Computed values

| Formula | Space group | Functional | Remark | Result | lab value |
|---|---|---|---|---|---|
| CdSiP2 | I-42d | r²SCAN | - | incompressibility 84 GPa | bulk modulus 97 GPa (chalcopyrite) |
| mohite (SnCu2S3) | - | optB88-vdW | - | lattice parameter a 6.709 angstrom; lattice constant b 11.621 angstrom; unit-cell parameter c 6.740 angstrom; β angle 109.68 ° | a = 6.66, b = 11.54, c = 6.66 Å (powder, XRD, on the paper's own axes) |
| wurtzite BeO | P63mc | B3LYP | the highest polar mode's | TO phonon wavenumber at the Brillouin zone centre 719 cm^-1 | zone-centre TO phonon 702 cm⁻¹ (infrared Lorentz oscillator parameter) |
| bütschliite K2CaC2O6 | - | HSE06 | - | volume per atom 14.0 Å³/atom | volume 13.76 Å³/atom (diffraction) |